RuSi [#62], at the lattice parameters of NiSi
functional: PBEsol
remark: without LO-TO splitting
ω<sub>max</sub>(Γ): 476 cm^-1

HfSi [#225]
functional: r2SCAN
remark: without LO-TO splitting
ω<sub>max</sub>(Γ): 342 cm^-1

ordered CaSe<sub>0.8</sub>Te<sub>0.2</sub> [#87]
functional: r2SCAN
remark: without LO-TO splitting
ω<sub>max</sub>(Γ): 234 cm^-1

Al<sub>4</sub>Ir<sub>6</sub>VTa [#139]
functional: SevenNet-0 (machine-learned potential)
remark: without LO-TO splitting
ω<sub>max</sub>(Γ): 383 cm^-1

ScSbO4 [I41/a]
functional: r2SCAN
remark: without LO-TO splitting
ω<sub>max</sub>(Γ): 753 cm^-1

BiInSe<sub>2</sub> [#160]
functional: PBEsol
remark: without LO-TO splitting
ω<sub>max</sub>(Γ): 141 cm^-1

AlCo<sub>2</sub>Fe<sub>2</sub> [#166]
functional: HSE06
remark: without LO-TO splitting
ω<sub>max</sub>(Γ): 335 cm^-1

TlMgLiF<sub>4</sub> [#107]
functional: r2SCAN
remark: without LO-TO splitting
ω<sub>max</sub>(Γ): 544 cm^-1

Rh<sub>2</sub>CaO<sub>6</sub> [#162]
functional: r2SCAN
remark: doubtful; without LO-TO splitting
ω<sub>max</sub>(Γ): 644 cm^-1

SnSi3 [P-3m1]
functional: LDA
remark: without LO-TO splitting
ω<sub>max</sub>(Γ): 479 cm^-1

BaB<sub>2</sub>SiSe<sub>6</sub> [#1]
functional: r2SCAN
remark: without LO-TO splitting
ω<sub>max</sub>(Γ): 625 cm^-1

Ti4Al3 [P6/mmm]
functional: PBEsol
remark: without LO-TO splitting
ω<sub>max</sub>(Γ): 500 cm^-1

VTaSi<sub>2</sub>Sb<sub>2</sub> [#99]
functional: PET-OMat-S (machine-learned potential)
remark: without LO-TO splitting
ω<sub>max</sub>(Γ): 353 cm^-1

TaBiSrBaO<sub>6</sub> [#8]
functional: r2SCAN
remark: without LO-TO splitting
ω<sub>max</sub>(Γ): 768 cm^-1

Cu2ZnPbSe4 [I-4]
functional: r2SCAN
remark: without LO-TO splitting
ω<sub>max</sub>(Γ): 200 cm^-1

InPbCsCl<sub>6</sub> [#149], under uniaxial strain of -1.6% in the [11-20] direction
functional: PBEsol
remark: without LO-TO splitting
ω<sub>max</sub>(Γ): 256 cm^-1

GaYI<sub>4</sub> [#12]
functional: LDA
remark: without LO-TO splitting
ω<sub>max</sub>(Γ): 185 cm^-1

Ga<sub>2</sub>In<sub>2</sub>PAs<sub>3</sub> [#25]
functional: HSE06
remark: without LO-TO splitting
ω<sub>max</sub>(Γ): 335 cm^-1

Ni<sub>2</sub>RuV [#123]
functional: HSE06
remark: without LO-TO splitting
ω<sub>max</sub>(Γ): 279 cm^-1

Bi<sub>2</sub>Cd<sub>4</sub>O [#139]
functional: HSE06
remark: without LO-TO splitting
ω<sub>max</sub>(Γ): 284 cm^-1

VW [Fd-3m], on the lattice of TaW
functional: PBEsol
remark: without LO-TO splitting
ω<sub>max</sub>(Γ): 224 cm^-1

4H-SiC [#186], [0001], [1-100] shear strain component = +4.5%
functional: LDA
remark: without LO-TO splitting
ω<sub>max</sub>(Γ): 917 cm^-1
lab value: unstrained SiC (3-layer polytype, F-43m): highest zone-centre phonon = 795 cm⁻¹ (Raman)

LiMn2IO6 [R3]
functional: HSE06
remark: without LO-TO splitting
ω<sub>max</sub>(Γ): 743 cm^-1

VYS<sub>4</sub> [#2], at p = 1 GPa
functional: rVV10
remark: without LO-TO splitting
ω<sub>max</sub>(Γ): 514 cm^-1

ordered Mg<sub>0.4</sub>Zn<sub>0.6</sub>O [#119]
functional: rigid-ion Morse (force field)
remark: without LO-TO splitting
ω<sub>max</sub>(Γ): 682 cm^-1

ZrSrO<sub>3</sub> [#161]
functional: PBEsol
remark: without LO-TO splitting
ω<sub>max</sub>(Γ): 792 cm^-1

Pt<sub>3</sub>Rb<sub>2</sub>Te<sub>4</sub> [#69]
functional: PET-MAD-S 1.6 (machine-learned potential)
remark: without LO-TO splitting
ω<sub>max</sub>(Γ): 189 cm^-1

Cd<sub>2</sub>SnTe<sub>3</sub> [#40]
functional: PET-OMat-S (machine-learned potential)
remark: without LO-TO splitting
ω<sub>max</sub>(Γ): 105 cm^-1

ordered HgSe<sub>0.5</sub>Te<sub>0.5</sub> [#156]
functional: PET-OMAD-S (machine-learned potential)
remark: without LO-TO splitting
ω<sub>max</sub>(Γ): 168 cm^-1

AgLi<sub>5</sub>H<sub>4</sub>At<sub>2</sub> [#21]
functional: PET-MAD-S 1.6 (machine-learned potential)
remark: without LO-TO splitting
ω<sub>max</sub>(Γ): 886 cm^-1

Al<sub>3</sub>Ga<sub>2</sub>P<sub>3</sub>As<sub>2</sub> [#160]
functional: PBEsol
remark: without LO-TO splitting
ω<sub>max</sub>(Γ): 445 cm^-1

Mg<sub>6</sub>GeO<sub>8</sub> [#225]
functional: PBEsol
remark: without LO-TO splitting
ω<sub>max</sub>(Γ): 602 cm^-1